Zn2SiO4 phase II, +1.5% (001) biaxial strain by DFT-r2SCAN => volume per atom 11.5 Å³ per atom [observed: unstrained Zn2SiO4 (R-3): volume 12.52 Å³/atom (diffraction)]
tetragonal Pb2PdZr (space group P4/nmm, no. 129) by vdW-DF-cx => volume per atom 22.4 Å³ per atom
Pb3ZrTi2O9 (space group Pmm2), +1.5% uniaxial strain along [100] by MACE-MPA-0 (machine-learned potential) (remark: doubtful: it relaxed to a cell whose proportions differ from the given one's by over 8%) => volume per atom 14.7 Å³ per atom
rhombohedral GaTlSSe (space group R3m, no. 160) by SevenNet-l3i5 (machine-learned potential) => volume per atom 23.7 Å³ per atom
monoclinic TiNbSiGe (space group Pm, no. 6) by DFT-PBE => volume per atom 16.0 Å³ per atom
rhombohedral Sr2NBr (space group R-3m, no. 166) by DFT-PBE => volume per atom 25.1 Å³ per atom [observed: volume 24.37 Å³/atom (diffraction)]
bixbyite Y2O3, at a pressure of 12 GPa by SevenNet-0 (machine-learned potential) => volume per atom 14.2 Å³ per atom [observed: Y2O3 (Ia-3) at ambient pressure: volume 14.87 Å³/atom (diffraction)]
orthorhombic Ti2SrBaO6 (space group Pmm2, no. 25), [100] axis strained uniaxially by +2.25% by CHGNet 0.3.0 (machine-learned potential) => volume per atom 13.0 Å³ per atom
InHf2C MAX phase (space group P63/mmc, no. 194), +4.5% (0001) biaxial strain by PET-MAD-S 1.6 (machine-learned potential) => volume per atom 18.8 Å³ per atom
Si3GeSn2 (space group I-4m2), at 3 GPa by PBE+D3(BJ) => volume per atom 24.2 Å³ per atom
tetragonal Pt3W (space group I4/mmm, no. 139) by DFT-PBE => volume per atom 15.5 Å³ per atom
bct Sn (space group I4/mmm), -2.4% uniaxial strain along [100] by DFT-r2SCAN => volume per atom 26.9 Å³ per atom [observed: unstrained Sn (I4/mmm): volume 29.51 Å³/atom (diffraction)]
orthorhombic CoCdO2 (space group Pmc21, no. 26) by PET-OMat-S (machine-learned potential) => volume per atom 14.5 Å³ per atom
YFe3 (space group R-3m), -0.8% biaxial strain in the (0001) plane by SevenNet-l3i5 (machine-learned potential) => volume per atom 15.3 Å³ per atom
21R-ZnS by DFT-PBE => volume per atom 20.2 Å³ per atom [observed: ZnS (4-layer polytype, P63mc): volume 19.81 Å³/atom (diffraction)]
rhombohedral HfAl2CaO6 (space group R32, no. 155) by r2SCAN+rVV10 => volume per atom 9.7 Å³ per atom